Simulation summary

[r2SCAN+rVV10] orthorhombic potassium tetrachlorochromate(II) [Cmce] (remark: the magnetic order is undecided): largest atom-resolved magnetic moment = 3.43 Bohr magnetons, spontaneous magnetization = 0.25 T, energy of the lowest non-ferromagnetic order relative to the ferromagnetic state = 0.0 meV per magnetic atom
[G0W0@r2SCAN] LaY4N5 [R-3m]: calculated difference between the direct and fundamental G0W0 band gaps without excitonic effects = 0.34 eV
[r²SCAN] hexagonal Lu2Ni12P7 [P-6]: calculated density = 8.39 g/cm^3, decomposition energy (negative if stable) = -8 meV/atom, cohesive energy = 5.00 eV atom⁻¹, density of states at the Fermi energy = 0.47 per eV per atom
[r²SCAN] Mn6Be7 [R-3m]: calculated density = 4.88 g/cm^3, decomposition energy (negative if stable) = 53 meV/atom, cohesive energy = 3.68 eV atom⁻¹, density of states at the Fermi energy = 0.48 per eV per atom
[r²SCAN] tetragonal BaPd4As4 [I422]: ΔHf = -0.51 eV atom⁻¹
[PBE] cubic yttrium fluoride [Pm-3m]: average volume per atom = 21.0 Å³/atom; vs experimental value: YF3 (Pnma): volume = 11.95 Å³/atom (diffraction)
[PBE] tetragonal SrW2P2 [I4/mmm]: average volume per atom = 20.0 Å³/atom
[r2SCAN+D4] NbSeI [R3m]: average volume per atom = 26.8 Å³/atom; vs experimental value: NbSeI (F-43m): volume = 26.11 Å³/atom (diffraction)